First-principles data

We ran GGA-PBEsol on Cd2SSe [P3m1] and found that its unit-cell edge length a is 4.219 Å and its c-axis lattice parameter is 20.66 Å. We ran GGA-PBEsol on Sn substituting for P in NbP [I41md] (1 in 18) and found that its unit-cell edge length a is 3.346 Å, its c-axis lattice parameter is 11.30 Å, its ⟨dNN⟩ (dopant site, 6-fold coordination) is 2.671 Å and its ΔV_atom/V_atom is 1.730 %. When CSi5 [#187] is calculated with r²SCAN, the unit-cell edge length a is 3.577 Å and the c-axis lattice parameter is 18.08 Å. When A15 GaMo3 is calculated with GGA-PBE, the unit-cell edge length a is 4.960 Å. Measurements on GaMo3 (Pm-3n) find a = 4.943 Å (β-W type). When the point defect As_{Sn} in hexagonal diamond Sn (6.25% As) is calculated with LDA, the unit-cell edge length a is 4.544 Å, the c-axis lattice parameter is 7.407 Å, the ⟨dNN⟩ (dopant site, 4-fold coordination) is 2.720 Å and the ΔV_atom/V_atom is -1.778 %. We ran GGA-PBE on the point defect S_{N} (site 5 of 6) in Al4GaInN6 [#8] (5.56% S) and found that its unit-cell edge length a is 12.01 Å, its unit-cell edge length b is 3.230 Å, its c-axis lattice parameter is 7.764 Å, its ⟨dNN⟩ (dopant site, 4-fold coordination) is 2.326 Å and its ΔV_atom/V_atom is 4.050 %. When the point defect Au_{Ag} in B11 AgTi [#129] (1 in 16) is calculated with GGA-PBEsol, the unit-cell edge length a is 2.879 Å, the c-axis lattice parameter is 8.004 Å, the ⟨dNN⟩ (dopant site, 12-fold coordination) is 2.881 Å and the ΔV_atom/V_atom is -0.025 %. We ran r²SCAN on KSb2 [#12] and found that its unit-cell edge length a is 13.46 Å, its unit-cell edge length b is 4.177 Å, its c-axis lattice parameter is 8.558 Å, its crystallographic density Dx is 4.020 g/cc, its avg. NN distance rNN is 3.118 Å and its lattice angle β of the conventional cell is 103.9 degrees. Measurements on it find a = 14.055, b = 4.233, c = 7.053 Å (single crystal, 120 K, single-crystal X-ray diffraction, on the paper's own axes). When Al4Sr [#139] is calculated with GGA-PBEsol, the unit-cell edge length a is 4.413 Å and the c-axis lattice parameter is 11.19 Å. As measured, Al4Sr (I4/mmm) has a = 4.459 Å (BaAl4 type). We ran GGA-PBEsol on MoZr2Hf2C5 [#166] and found that its unit-cell edge length a is 3.231 Å and its c-axis lattice parameter is 39.63 Å. We ran GGA-PBEsol on Sn substituting for In in In2GaAlO6 [P-6m2] (1 in 6) and found that its unit-cell edge length a is 3.296 Å, its c-axis lattice parameter is 12.11 Å, its ⟨dNN⟩ (dopant site, 6-fold coordination) is 2.118 Å and its ΔV_atom/V_atom is 1.198 %. We ran GGA-PBEsol on Al3Ga2P5 [#44] and found that its unit-cell edge length a is 3.861 Å, its unit-cell edge length b is 19.29 Å and its c-axis lattice parameter is 5.452 Å. We ran GGA-PBEsol on C11b NbSi2 [#139] and found that its unit-cell edge length a is 3.257 Å and its c-axis lattice parameter is 8.202 Å. When Cs2FI [#127] is calculated with GGA-PBE, the unit-cell edge length a is 8.996 Å, the c-axis lattice parameter is 4.270 Å, the crystallographic density Dx is 3.956 g/cc, the avg. NN distance rNN is 3.196 Å and the average distance from F to its 4 nearest neighbors is 2.924 Å. We ran GGA-PBE on hexagonal MoP and found that its unit-cell edge length a is 3.241 Å and its c-axis lattice parameter is 3.192 Å. Measurements on it find a = 3.23, c = 3.207 Å (WC type, hexagonal). When Ti substituting for Sc (site 2 of 2) in Sc3Al2N5 [I4/mmm] (6.67% Ti) is calculated with GGA-PBEsol, the unit-cell edge length a is 3.062 Å, the c-axis lattice parameter is 21.55 Å, the ⟨dNN⟩ (dopant site, 6-fold coordination) is 2.107 Å and the ΔV_atom/V_atom is -1.073 %. We ran GGA-PBEsol on Cu3Pt [#221] and found that its unit-cell edge length a is 3.668 Å. Experiment gives it a = 3.682 Å (ordered Cu3Au type). We ran GGA-PBE on Si-III and found that its unit-cell edge length a is 6.659 Å, its crystallographic density Dx is 2.527 g/cc, its avg. NN distance rNN is 2.340 Å and its average distance from Si to its 4 nearest neighbors is 2.382 Å. As measured, it has a = 6.636 Å (powder) and a density of 2.559 g/cm³ (Si-III (gamma), cubic, metastable, after pressure release). When the point defect As_{P} in NbTaP2 [#44] (12.5% As) is calculated with GGA-PBE, the unit-cell edge length a is 3.337 Å, the unit-cell edge length b is 6.713 Å, the c-axis lattice parameter is 5.782 Å, the ⟨dNN⟩ (dopant site, 6-fold coordination) is 2.595 Å and the ΔV_atom/V_atom is 1.293 %. When W3Mo2Si10 [C2/m] is calculated with GGA-PBEsol, the unit-cell edge length a is 8.457 Å, the unit-cell edge length b is 3.202 Å, the c-axis lattice parameter is 15.01 Å, the crystallographic density Dx is 8.478 g/cc, the avg. NN distance rNN is 2.594 Å and the lattice angle β of the conventional cell is 99.19 degrees. When TaLi2SbN4 [#12] is calculated with LDA, the unit-cell edge length a is 10.19 Å, the unit-cell edge length b is 3.071 Å, the c-axis lattice parameter is 5.419 Å, the crystallographic density Dx is 7.391 g/cc, the avg. NN distance rNN is 2.120 Å and the lattice angle β of the conventional cell is 99.20 degrees. We ran GGA-PBEsol on the point defect Zr_{Nb} in Nb2Ca2O7 [#227] (1 in 8) and found that its unit-cell edge length a is 10.43 Å, its ⟨dNN⟩ (dopant site, 6-fold coordination) is 2.069 Å and its ΔV_atom/V_atom is 0.605 %. We ran PBE+D3(BJ) on the point defect Al_{V} in VMoS4 [#164] (16.7% Al) and found that its unit-cell edge length a is 3.156 Å, its c-axis lattice parameter is 23.66 Å, its ⟨dNN⟩ (dopant site, 6-fold coordination) is 2.421 Å and its ΔV_atom/V_atom is 0.958 %. We ran GGA-PBEsol on the point defect Ge_{Al} (site 1 of 3) in Al2O3 [#148] (25% Ge) and found that its unit-cell edge length a is 4.987 Å, its c-axis lattice parameter is 13.71 Å, its ⟨dNN⟩ (dopant site, 6-fold coordination) is 2.096 Å and its ΔV_atom/V_atom is 9.399 %. When the point defect Ge_{P} in Ta4As3P [#5] (16.7% Ge) is calculated with r²SCAN, the unit-cell edge length a is 4.839 Å, the unit-cell edge length b is 11.62 Å, the c-axis lattice parameter is 4.840 Å, the ⟨dNN⟩ (dopant site, 6-fold coordination) is 2.630 Å and the ΔV_atom/V_atom is 0.449 %. We ran r²SCAN on AlScN2 [#156] and found that its unit-cell edge length a is 3.299 Å and its c-axis lattice parameter is 15.76 Å. When the point defect Mn_{Fe} (next to 2 Co, 4 Fe and 6 Ni) in Ni2CoFe2 [#8] (25% Mn) is calculated with GGA-PBE, the unit-cell edge length a is 8.382 Å, the unit-cell edge length b is 2.530 Å, the c-axis lattice parameter is 6.216 Å, the ⟨dNN⟩ (dopant site, 12-fold coordination) is 2.551 Å and the ΔV_atom/V_atom is 1.104 %. We ran GGA-PBE on Co [#227] and found that its unit-cell edge length a is 6.502 Å, its crystallographic density Dx is 8.543 g/cc, its avg. NN distance rNN is 2.431 Å and its minimum nearest-neighbour distance is 2.299 Å. Measurements on Co (α) find a density of 8.9 g/cm³ (293 K). We ran GGA-PBE on the point defect Cl_{S} (next to 4 Hg) in ZnHgSTe [#160] (1 in 8) and found that its unit-cell edge length a is 4.322 Å, its c-axis lattice parameter is 42.91 Å, its ⟨dNN⟩ (dopant site, 4-fold coordination) is 3.021 Å and its ΔV_atom/V_atom is 2.568 %. We ran LDA on ZnBi [Pbca] and found that its unit-cell edge length a is 6.316 Å, its unit-cell edge length b is 7.834 Å and its c-axis lattice parameter is 8.195 Å. When MgCdS2 [#156] is calculated with GGA-PBEsol, the unit-cell edge length a is 4.076 Å, the c-axis lattice parameter is 6.578 Å, the crystallographic density Dx is 3.523 g/cc, the avg. NN distance rNN is 2.469 Å and the minimum nearest-neighbour distance is 2.451 Å. We ran GGA-PBE on NbMnP [Pnma] and found that its unit-cell edge length a is 6.167 Å, its unit-cell edge length b is 3.575 Å, its c-axis lattice parameter is 7.149 Å, its crystallographic density Dx is 7.534 g/cc, its avg. NN distance rNN is 2.393 Å and its minimum nearest-neighbour distance is 2.293 Å. In the lab, it shows a = 6.182, b = 3.557, c = 7.219 Å (single crystal, 293 K, single-crystal X-ray diffraction, on the paper's own axes).